{"formula": "ordered Hf0.25Zr0.5Ti0.25O2", "sg": "Pmm2, No. 25", "xc": "HSEsol", "computed minimum direct band gap [eV]": 3.742}
{"formula": "GaAl2AsSb2", "sg": "P3m1, No. 156", "xc": "AM05", "computed minimum direct band gap [eV]": 0.409}
{"formula": "InBN2", "sg": "Pmm2, No. 25", "xc": "rev-vdW-DF2", "computed minimum direct band gap [eV]": 0.820}
{"formula": "BaCaYTaO6", "sg": "F-43m, No. 216", "xc": "PBE0@PBE", "computed minimum direct band gap [eV]": 5.897}
{"formula": "CsCl-type CsBr", "lab value": "band gap = 7.3 eV", "xc": "GW (G₀W₀@PBE)", "computed minimum direct band gap [eV]": 6.385}
{"formula": "ordered In0.25Ga0.75Te0.5Se0.5", "sg": "P3m1, No. 156", "case": "1 GPa", "xc": "HSE06 hybrid DFT", "remark": "doubtful: the step to a band edge, which was taken from another method's bands, may not hold here", "computed minimum direct band gap [eV]": 0.573}
{"formula": "TaNbO5", "sg": "P2/m, No. 10", "xc": "HSE06 hybrid DFT", "computed minimum direct band gap [eV]": 3.456}
{"formula": "CuAu-ordered In0.5Ga0.5P", "lab value": "In0.5Ga0.5P (alloy, F-43m): band gap = 1.98 eV", "xc": "GW (G₀W₀@PBE)", "computed minimum direct band gap [eV]": 1.613}
{"formula": "Y2InAl2N5", "sg": "R3m, No. 160", "case": "in the unit cell of Sc2InAl2N5", "xc": "B3LYP", "computed minimum direct band gap [eV]": 2.492}
{"formula": "ZrTiN2O", "sg": "Cc", "case": "-3% biaxial strain in the (001) plane, other dimensions held", "xc": "DFT-LDA", "computed minimum direct band gap [eV]": 1.796}
{"formula": "ordered Sn0.25Ge0.75Se0.75Te0.25", "sg": "Pm, No. 6", "xc": "DFT-LDA", "computed minimum direct band gap [eV]": 0.521}
{"formula": "SrBiS2F", "sg": "P4/nmm, No. 129", "lab value": "optical gap = 1.07 eV (at an unstated temperature, by optical absorption, on a powder)", "xc": "PBE+D3(BJ)", "remark": "doubtful: the k-points may have missed a band edge, or a crossing of bands", "computed minimum direct band gap [eV]": 0.856}
{"formula": "Sr2HfPbO6", "sg": "Fm-3m, No. 225", "case": "3 GPa", "xc": "HSE06@PBE", "computed minimum direct band gap [eV]": 4.538}
{"formula": "Cd3Zn3STe5", "sg": "Cm, No. 8", "xc": "HSE06@PBE", "computed minimum direct band gap [eV]": 1.450}
{"formula": "PbSrZr2O6", "sg": "Fm-3m, No. 225", "xc": "PBEsol0", "computed minimum direct band gap [eV]": 5.317}
{"formula": "GaTe", "case": "sheet", "xc": "HSE06@PBE", "computed minimum direct band gap [eV]": 2.499}